Crystal; Space group; Case; Theory; Result; experiment
Ge2H4O2SSe; Pc; at 2 GPa; PET-OMAD-S+D3(BJ) (machine-learned potential); cell volume per atom 12.3 Å^3/atom; -
MoNa₂F₆; No. 162; (101̄0) plane strained biaxially by +0.75%; r2SCAN; "c-axis length 4.715 Å; mass density 3.538 g/cc; mean nearest-neighbour distance 2.035 Å; minimum first-shell coordination distance d_min of Na 2.262 Å; longest Na–neighbour distance in the first coordination sphere 2.274 Å; out-of-plane strain ε_⊥ for the (101̄0) orientation -1.065 %"; -
HfCo₂Si₂; No. 139; +3% uniaxial deformation along [110], cell otherwise fixed; r2SCAN; "mean nearest-neighbour distance 2.363 Å; minimum first-shell coordination distance d_min of Co 2.237 Å; longest Co–neighbour distance in the first coordination sphere 2.237 Å"; -
CuRb₅As₂; No. 166; -; MACE-MPA-0 (machine-learned potential); lowest q = 0 optical phonon frequency ν_opt (minus sign if imaginary) 33.67 cm^-1; -
CuAu-type PtNi; -; (100) plane strained biaxially by +2.4%; PBEsol; cell volume per atom 13.2 Å^3/atom; -
VNbTi₂O₈; No. 10; (001) plane strained biaxially by +1%; PBEsol+DMFT; theoretical bandgap energy 1.02 eV; -
LaKI₄; No. 123; -; PET-MAD-S 1.6 (machine-learned potential); "second-order elastic constant C44 4.41 GPa; polycrystalline Poisson's ratio ν (Hill average) 0.308; polycrystalline longitudinal sound velocity 2.636 km s⁻¹; speed of sound (shear waves, polycrystal) 1.389 km s⁻¹; Debye temperature from elastic constants 131.8 K"; -
GeCO₄; No. 82; -; mBJ; theoretical direct gap E_g,dir 7.961 eV; -
AmCl₂; No. 14; -; r2SCAN; net magnetization 2.33 μB/atom; -
Mn7Co; R-3m; -; PBEsol; bulk modulus B_0 200 GPa; -
Co2PtNi3; P3m1; -1.2% biaxial strain in the (0001) plane; AM05; "DOS near E_F (about ±0.2 eV) 1.212 states/eV per atom; spin polarization ratio near the Fermi energy -71.77 %; largest local spin magnetic moment μ_spin 1.735 Bohr magnetons"; -
Bi₂LaO₄Cl; No. 123; (001) plane strained biaxially by -0.5%; HISS; "theoretical direct gap E_g,dir 3.288 eV; hole effective mass m_h* harmonically averaged over directions 0.879 m_0; median optical transition energy 8.083 eV"; unstrained Bi2LaO4Cl (P21/c): band gap 2.79 eV (powder, optical absorption edge)